1. wurtzite ZnTe (space group P63mc), (10-10) surface, 14.8 Å film: HSE06@PBE calculated band gap 2.48 eV; vs observed: ZnTe (P63mc): band gap 2.3 eV (nanostructure, micro-photoluminescence of single nanowires at room temperature)
2. C54-TiSi2(010), 8.2 Å thick film: LDA density of states within about 0.2 eV of the Fermi level 0.527 states/eV per atom
3. TiNbCo4 (space group F-43m), neutral V_Nb, pure-element reservoirs, 24-atom supercell: PBEsol defect formation energy 2.69 eV
4. ordered Zn0.25Cd0.75O (space group Pm-3m): PBE+D3(BJ) (remark: doubtful: it includes the strain energy of another functional's geometry) energy of formation -1.05 eV/atom
5. MnPdGe(10-10) (space group P-62m), 16.0 Å thick film: r2SCAN (remark: doubtful: it includes the strain energy of another functional's geometry) surface energy 1.28 J/m2
6. Sn3CGe2(11-20) (space group P3m1), 6.1 Å thick film: PET-MAD-S 1.6 (machine-learned potential) surface energy 0.53 J/m2
7. Ba2CuO2Cl (space group R-3m), neutral Cl vacancy, 24-atom cell: PBEsol mean outward shift of the defect site's first shell of neighbours 0.004 Å, largest shift of a host atom 0.005 Å
8. Ge5C3 (space group Cm): PET-OMat-S (machine-learned potential) lowest optical phonon at the zone centre (negative if imaginary) 79.40 cm⁻¹
9. rock salt LuBi(001), 15.3 Å thick film: r2SCAN surface energy 0.55 J/m2
10. ScGe2SbS5 (space group P3m1), sheet, 1 layer: SevenNet-0 (machine-learned potential) (remark: doubtful: it includes the strain energy of another functional's geometry) energy of formation -0.63 eV/atom
11. In3P2As(11-20) (space group P3m1), 4.3 Å thick film: r2SCAN mean distance to the nearest neighbour 2.510 Å, distance between the film's outermost nuclei 2.810 Å, shortest distance between two atoms 2.487 Å
12. HfGeO4(100) (space group Cmmm), 13.1 Å thick film: PBEsol calculated band gap 1.21 eV
13. Sb6SSe2Te6 (space group Cm), 2D slab, 1-layer slab: PBE+D3(BJ) mean electron mass 0.11 m_e
14. NbRu3Al2 (space group Cmmm), neutral B_i, pure-element reservoirs, 24-atom supercell: PBEsol defect formation energy 1.36 eV
15. AgCuNiSn(100) (space group Pmn2_1), 6.5 Å thick film: PBEsol mean distance to the nearest neighbour 2.608 Å, distance between the film's outermost nuclei 4.694 Å, shortest distance between two atoms 2.546 Å
16. AgCu, thin film exposing the (001) face, ≈9 Å thick, Ag → In substitution at the outermost Ag sites: LDA work function 4.37 eV